Simulation summary

Q: What does DFT-PBEsol give for orthorhombic TiSi<sub>2</sub>O<sub>6</sub> in C222, No. 21 (remark: doubtful)?
A: The electron effective mass is 3.22 m₀.

Q: What does SCAN give for Sc2InGaO6 in Cm?
A: The electron effective mass is 0.43 m₀.

Task: estimate the revPBE result for rhombohedral PbMgSeTe in R3m, No. 160.
Answer: electron effective mass 0.23 m₀

Task: estimate the PBE+D3(BJ) result for beta-BiI in C2/m, No. 12 ((001)-plane biaxial strain: +1.5%).
Answer: electron effective mass 0.16 m₀
Experimentally, BiI (C2/m) has an electron mass of 0.15 m_e (2.6e+18 carriers per cm³, in the basal plane, Shubnikov-de Haas cyclotron mass).